Computed values

Within DFT-r2SCAN, PbLaS2F (space group P4/nmm, no. 129) (remark: without LO-TO splitting) is found to have a highest Γ-point phonon frequency of 362 1/cm.

NiPtF6 (space group R-3, no. 148) (+1.5% biaxial strain in (10-10), no Poisson relaxation) was studied in DFT-r2SCAN (remark: without LO-TO splitting), where its highest Γ-point phonon frequency equals 582 1/cm.

Within r²SCAN+D3(BJ), SnWMoS6 (space group Cm, no. 8) (-1% [010] uniaxial strain) (remark: without LO-TO splitting) is found to have a highest Γ-point phonon frequency of 435 1/cm.

In the lab, SiC (3C (zinc blende), F-43m) shows a highest zone-centre phonon of 797.5 cm⁻¹ (292 K, FTIR reflectance). 21R-silicon carbide was studied in DFT-r2SCAN (remark: without LO-TO splitting), where its highest Γ-point phonon frequency equals 961 1/cm.

Ga2TeS (space group P63mc) was studied in HSE06+D3 (remark: without LO-TO splitting), where its highest Γ-point phonon frequency equals 317 1/cm.

Within PET-OMAD-S+D3(BJ) (machine-learned potential), Ba3S2Te (space group P-3m1, no. 164) (remark: without LO-TO splitting) is found to have a highest Γ-point phonon frequency of 224 1/cm.

Within DFT-PBEsol, Hf4PdZn (space group Cmmm, no. 65) (remark: without LO-TO splitting) is found to have a highest Γ-point phonon frequency of 173 1/cm.

Within DFT-PBEsol, RbB2NbO6 (space group R-3) (on the lattice of KB2NbO6) (remark: without LO-TO splitting) is found to have a highest Γ-point phonon frequency of 1239 1/cm.

Within PET-OMAD-S (machine-learned potential), TaNbCo4Al6 (space group I4/mmm, no. 139) ((100) biaxial strain, ε = -0.5%) (remark: without LO-TO splitting) is found to have a highest Γ-point phonon frequency of 394 1/cm.

Within DFT-PBEsol, Li2AuCu3 (space group P4/mmm, no. 123) (remark: without LO-TO splitting) is found to have a highest Γ-point phonon frequency of 445 1/cm.

Within DFT-r2SCAN, MgHgCdS3 (space group Imm2, no. 44) (in the MgHgZnS3 lattice) (remark: without LO-TO splitting) is found to have a highest Γ-point phonon frequency of 405 1/cm.

Within DFT-PBEsol, Mg2Zn2SSe3 (space group P3m1) (remark: without LO-TO splitting) is found to have a highest Γ-point phonon frequency of 367 1/cm.

RbYS2 (space group P63/mmc, no. 194) was studied in SOGGA (remark: without LO-TO splitting), where its highest Γ-point phonon frequency equals 309 1/cm.

Ru5Ge (space group P2/m) was studied in DFT-PBEsol (remark: doubtful: it relaxed to a cell whose proportions differ from the given one's by over 8%; without LO-TO splitting), where its highest Γ-point phonon frequency equals 246 1/cm.

Within DFT (LDA), LaSH (space group P-6m2) (remark: without LO-TO splitting) is found to have a highest Γ-point phonon frequency of 1157 1/cm.

In2B3As4Sb (space group Cm) was studied in DFT-r2SCAN (remark: without LO-TO splitting), where its highest Γ-point phonon frequency equals 610 1/cm.

Within DFT-r2SCAN, LaTi2InC (space group P4/mmm) (on the lattice of LaTi2AlC) (remark: doubtful: the cells may be in different spin or electronic states, so their differences needn't come from the stated change; without LO-TO splitting) is found to have a highest Γ-point phonon frequency of 526 1/cm.

Within PET-OMat-S (machine-learned potential), TaPd2P2 (space group P-3m1, no. 164) (remark: without LO-TO splitting) is found to have a highest Γ-point phonon frequency of 320 1/cm.

SrCu2 (space group P6/mmm) (on the lattice of SrZn2) was studied in DFT-r2SCAN (remark: without LO-TO splitting), where its highest Γ-point phonon frequency equals 120 1/cm.

Pb2HfO4 (space group P42/mbc, no. 135) was studied in MACE-MPA-0 (machine-learned potential) (remark: without LO-TO splitting), where its highest Γ-point phonon frequency equals 606 1/cm.

Ba2LaNbO6 (space group R-3, no. 148) (+1.6% biaxial strain in (0001), no Poisson relaxation) was studied in DFT-PBEsol (remark: without LO-TO splitting), where its highest Γ-point phonon frequency equals 725 1/cm.

Within DFT-r2SCAN, MnSn (space group P213, no. 198) (remark: without LO-TO splitting) is found to have a highest Γ-point phonon frequency of 187 1/cm.

MoPt (space group P4/mmm) was studied in DFT-HSE06 (remark: without LO-TO splitting), where its highest Γ-point phonon frequency equals 192 1/cm.

HgZn3Se2Te2 (space group P3m1, no. 156) (+3% [11-20] uniaxial strain) was studied in SevenNet-0+D3(BJ) (machine-learned potential) (remark: without LO-TO splitting), where its highest Γ-point phonon frequency equals 204 1/cm.

Within DFT-PBEsol, Mo3Rh2Ni (space group P-6m2) (remark: without LO-TO splitting) is found to have a highest Γ-point phonon frequency of 246 1/cm.

Sc3Pd2Ni (space group P4/mmm, no. 123) (-3% [110] uniaxial strain) was studied in DFT-PBEsol (remark: without LO-TO splitting), where its highest Γ-point phonon frequency equals 245 1/cm.

Within PET-OMat-S (machine-learned potential), Au2Ni2AsP (space group P4mm, no. 99) (remark: without LO-TO splitting) is found to have a highest Γ-point phonon frequency of 286 1/cm.

Within DFT-HSE06, Zn5S2SeTe2 (space group R3m, no. 160) (+1% [1-100] uniaxial strain) (remark: without LO-TO splitting) is found to have a highest Γ-point phonon frequency of 325 1/cm.

Within DFT-r2SCAN, Sr3Ti2SnO9 (space group P-3m1, no. 164) (-1.2% [11-20] uniaxial strain) (remark: without LO-TO splitting) is found to have a highest Γ-point phonon frequency of 844 1/cm.

Y2SiS (space group R-3m, no. 166) was studied in DFT-PBEsol (remark: without LO-TO splitting), where its highest Γ-point phonon frequency equals 333 1/cm.

Ti5VNiPd (space group Pmm2) was studied in DFT-r2SCAN (remark: without LO-TO splitting), where its highest Γ-point phonon frequency equals 319 1/cm.

Li2SiSe3 (space group Imm2) (on the lattice of Li2GeSe3) was studied in SevenNet-0 (machine-learned potential) (remark: without LO-TO splitting), where its highest Γ-point phonon frequency equals 441 1/cm.